{"formula": "triclinic Mg4HgCd2ZnSb16", "sg": "P1", "xc": "HSE06 hybrid DFT", "calculated bandgap [eV]": 0.81}
{"formula": "orthorhombic MnFe2Ge2", "sg": "Pmma", "xc": "r2SCAN meta-GGA", "calculated bandgap [eV]": 0.00}
{"formula": "monoclinic Au6Sn7Si3P12", "sg": "C2", "xc": "HSE06 hybrid DFT", "calculated bandgap [eV]": 0.46}
{"formula": "orthorhombic Li2AgPS4", "sg": "Pmn21", "xc": "HSE06+D3", "calculated bandgap [eV]": 3.71}
{"formula": "NaInSb2", "sg": "P-421m", "xc": "HSE06 hybrid DFT", "calculated bandgap [eV]": 0.70}
{"formula": "orthorhombic CsCdAlSb2", "sg": "Pnma", "xc": "HSE06+D3", "calculated bandgap [eV]": 0.41}
{"formula": "HfTiO4", "sg": "P212121", "xc": "HSE06 hybrid DFT", "calculated bandgap [eV]": 4.19, "measured": "HfTiO4 (orthorhombic, Pbcn): optical gap 3.42 eV (film, annealed, indirect allowed transition, XPS Hf:Ti 0.38:0.62, optical absorption)"}
{"formula": "monoclinic NbTe3I", "sg": "C2/c", "xc": "HSE06 hybrid DFT", "calculated bandgap [eV]": 1.02}
{"formula": "AlH3", "sg": "R-3c", "xc": "GW (G0W0 from r2SCAN)", "calculated bandgap [eV]": 4.87, "measured": "optical gap 3.72 eV (powder, UV-vis diffuse reflectance absorption edge)"}
{"formula": "Li2AuTaTe4", "sg": "P-42m", "xc": "HSE06 hybrid DFT", "calculated bandgap [eV]": 1.86}
{"formula": "hexagonal W4IrC3", "sg": "P-6m2", "xc": "r2SCAN meta-GGA", "calculated bandgap [eV]": 0.00}
{"formula": "α-GeSe", "xc": "HSE06 hybrid DFT", "calculated bandgap [eV]": 1.43, "measured": "band gap 1.13 eV (single crystal, room-temperature absorption)"}
{"formula": "zinc-blende ScP", "xc": "r2SCANh", "calculated bandgap [eV]": 2.48, "measured": "ScP (Fm-3m): band gap 1.1 eV (p to d gap)"}
{"formula": "rhombohedral BaFe3NiP12", "sg": "R-3", "xc": "r2SCAN meta-GGA", "calculated bandgap [eV]": 0.00}
{"formula": "wurtzite AlN", "sg": "P63mc", "xc": "DD-r2SCANH", "calculated bandgap [eV]": 6.65, "measured": "band gap 6.2 eV (adamantine, 300 K)"}
{"formula": "monoclinic RbTl2LaSeS2", "sg": "P21/m", "xc": "r2SCAN+rVV10", "calculated bandgap [eV]": 1.57}
{"formula": "tetragonal Zr3Pt4Sb4", "sg": "I-42m", "xc": "r2SCAN meta-GGA", "calculated bandgap [eV]": 1.21}
{"formula": "rhombohedral ScInO3", "sg": "R3c", "xc": "r2SCANh", "calculated bandgap [eV]": 4.38}
{"formula": "wurtzite BAs", "xc": "HSE06 hybrid DFT", "calculated bandgap [eV]": 1.78, "measured": "BAs (zincblende, F-43m): band gap 1.82 eV"}
{"formula": "orthorhombic CsCuZnTiSe4", "sg": "Ama2", "xc": "HSEsol", "calculated bandgap [eV]": 2.46}
{"formula": "Al4GeC4", "sg": "P63mc", "xc": "HSE06 hybrid DFT", "calculated bandgap [eV]": 1.30}
{"formula": "orthorhombic ZnFe2S3", "sg": "Cmc21", "xc": "r2SCAN meta-GGA", "calculated bandgap [eV]": 0.36}
{"formula": "tetragonal AgZn2GaO4", "sg": "I-42m", "xc": "HSE06 hybrid DFT", "calculated bandgap [eV]": 1.63}
{"formula": "rhombohedral Tl2PbO2", "sg": "R-3m", "xc": "r2SCAN meta-GGA", "calculated bandgap [eV]": 0.45}